Calculated properties

A15 Mo3Os [Pm-3n] by fully quasi-harmonic phonons in HSE06 (with r²SCAN's k-mesh correction) → mean linear thermal expansion at 300 K in the full quasi-harmonic approximation by HSE06 7.1 10⁻⁶/K
Ca2LaTaO6 [Pc] by fully quasi-harmonic phonons in HSE06 (with r²SCAN's k-mesh correction) → mean linear thermal expansion at 300 K in the full quasi-harmonic approximation by HSE06 9.3 10⁻⁶/K
trigonal CdMg2O3 [P-3m1, no. 164] by fully quasi-harmonic phonons in HSE06 (with r²SCAN's k-mesh correction) → mean linear thermal expansion at 300 K in the full quasi-harmonic approximation by HSE06 12.8 10⁻⁶/K
scheelite-type praseodymium orthovanadate by fully quasi-harmonic phonons in HSE06 (with r²SCAN's k-mesh correction) → mean linear thermal expansion at 300 K in the full quasi-harmonic approximation by HSE06 7.5 10⁻⁶/K
Sr3Ga2P4 [C2/c] by fully quasi-harmonic phonons in HSE06 (with r²SCAN's k-mesh correction) → mean linear thermal expansion at 300 K in the full quasi-harmonic approximation by HSE06 13.0 10⁻⁶/K
rhombohedral Hf3MgN4 [R-3m, no. 166] by fully quasi-harmonic phonons in HSE06 (with r²SCAN's k-mesh correction) → mean linear thermal expansion at 300 K in the full quasi-harmonic approximation by HSE06 8.4 10⁻⁶/K
ilmenite-type magnesium metagermanate [R-3, no. 148] by fully quasi-harmonic phonons in HSE06 (with r²SCAN's k-mesh correction) → mean linear thermal expansion at 300 K in the full quasi-harmonic approximation by HSE06 7.5 10⁻⁶/K; vs measured: linear thermal expansion coefficient = 7.77 10⁻⁶/K (333 K, X-ray powder diffraction)
La2MgTiO6 [P21/c] by fully quasi-harmonic phonons in HSE06 (with r²SCAN's k-mesh correction) → mean linear thermal expansion at 300 K in the full quasi-harmonic approximation by HSE06 8.8 10⁻⁶/K
Ca2PbSi3O9 [P-1] by fully quasi-harmonic phonons in HSE06 (with r²SCAN's k-mesh correction) → mean linear thermal expansion at 300 K in the full quasi-harmonic approximation by HSE06 8.9 10⁻⁶/K
ZnAl2Te4 [I-4] by fully quasi-harmonic phonons in HSE06 (with r²SCAN's k-mesh correction) → mean linear thermal expansion at 300 K in the full quasi-harmonic approximation by HSE06 9.0 10⁻⁶/K
calcium ferrite-type CaAl2O4 [Pnma] by fully quasi-harmonic phonons in HSE06 (with r²SCAN's k-mesh correction) → mean linear thermal expansion at 300 K in the full quasi-harmonic approximation by HSE06 8.6 10⁻⁶/K; vs measured: CaAl2O4 (P21/c): linear thermal expansion coefficient = 6.8 10⁻⁶/K (273 to 1473 K)
rhombohedral magnesium zirconate [R-3, no. 148] by fully quasi-harmonic phonons in HSE06 (with r²SCAN's k-mesh correction) → mean linear thermal expansion at 300 K in the full quasi-harmonic approximation by HSE06 8.9 10⁻⁶/K
calcium ferrite-type magnesium aluminate [Pnma, no. 62] by fully quasi-harmonic phonons in HSE06 (with r²SCAN's k-mesh correction) → mean linear thermal expansion at 300 K in the full quasi-harmonic approximation by HSE06 9.2 10⁻⁶/K; vs measured: MgAl2O4 (spinel, Fd-3m): linear thermal expansion coefficient = 7.6 10⁻⁶/K
orthorhombic calcium chloride [Pbcn, no. 60] by fully quasi-harmonic phonons in HSE06 (with r²SCAN's k-mesh correction) → mean linear thermal expansion at 300 K in the full quasi-harmonic approximation by HSE06 15.1 10⁻⁶/K; vs measured: CaCl2 (Pnnm): linear thermal expansion coefficient = 22.3 10⁻⁶/K (300 to 463 K)
monoclinic GeSi3Zr4 [P2_1/m, no. 11] by fully quasi-harmonic phonons in HSE06 (with r²SCAN's k-mesh correction) → mean linear thermal expansion at 300 K in the full quasi-harmonic approximation by HSE06 7.7 10⁻⁶/K
hexagonal AlGaTe2 [P-6m2, no. 187] by fully quasi-harmonic phonons in HSE06+D3 (with r²SCAN's k-mesh correction) → mean linear thermal expansion at 300 K in the full quasi-harmonic approximation by HSE06 8.7 10⁻⁶/K